First-principles data

* tantalum disilicide (TaSi₂) [No. 139], (0 0 1) facet, film thickness 8.2 Å: DFT (PBE) DOS at the Fermi level 0.392 states/eV per atom
* Sc7InN8 [P2/m], Zr substituting for Sc (site 3 of 5), 14.3% Zr: LAK calculated widest DOS gap near the Fermi level EF 0.788 eV, calculated energy gap between occupied and unoccupied states 0.000 eV
* triiron silicide (Fe₃Si) [No. 225], (1 1 0) facet, film thickness 4.0 Å: DFT (PBE) vacuum work function 4.66 eV
* A15 Ta₃Sb, silicon incorporated on the antimony sublattice, substituted fraction x = 1/8: DFT (PBE) mean density of states in a window of roughly ±0.4 eV centred on EF 0.523 states/eV per atom
* L11 CuNi [R-3m], (11-20) surface, 5.0 Å film: DFT (PBEsol) vacuum work function 4.65 eV
* tantalum ditelluride (TaTe₂) [No. 194], phosphorus incorporated on the tellurium sublattice, substituted fraction x = 1/16: PBE+D3(BJ) (remark: doubtful: the cells may differ in a second way, such as a distortion that only some of them made, so their differences needn't come from the stated change) mean density of states in a window of roughly ±0.4 eV centred on EF 0.624 states/eV per atom
* 2H-copper scandium oxide: DFT (PBE) a-axis length 3.249 Å, unit-cell parameter c 11.46 Å, mass per unit volume 4.452 g/cm3, mean nearest-neighbor separation 1.917 Å, minimum nearest-neighbour distance 1.845 Å; vs observed: a = 3.219, c = 11.404 Å (300 K, diffraction)
* Cd₈S₄Te₃Se [No. 156]: Stillinger-Weber (force field) volume 28.4 Å3/atom
* Cd3InGaGeO8 [Cm]: MACE-MPA-0 (machine-learned potential) ω_max(Γ) of the simulation cell 686.6 cm⁻¹
* TiNiGe2 [Pmn21], (010) surface, 11.8 Å film: PET-OMat-S (machine-learned potential) surface energy γ 1.08 J/m²
* AlN, (11-20) film, about 8 Å thick, with Sc for the outermost Al: DFT (PBE) ionization potential 3.69 eV
* CuZnS₄ [No. 14]: DFT (PBEsol) polycrystalline transverse sound velocity 3.193 km/s, elastic Debye temperature θD 419.2 K